Crystal	Space group	Functional	Mean atomic volume [Å³/atom]	lab value
gallium orthoarsenate	C2221	PET-OMAD-S (machine-learned potential)	15.0	GaAsO4 (P3121): volume = 13.61 Å³/atom (173 K, diffraction)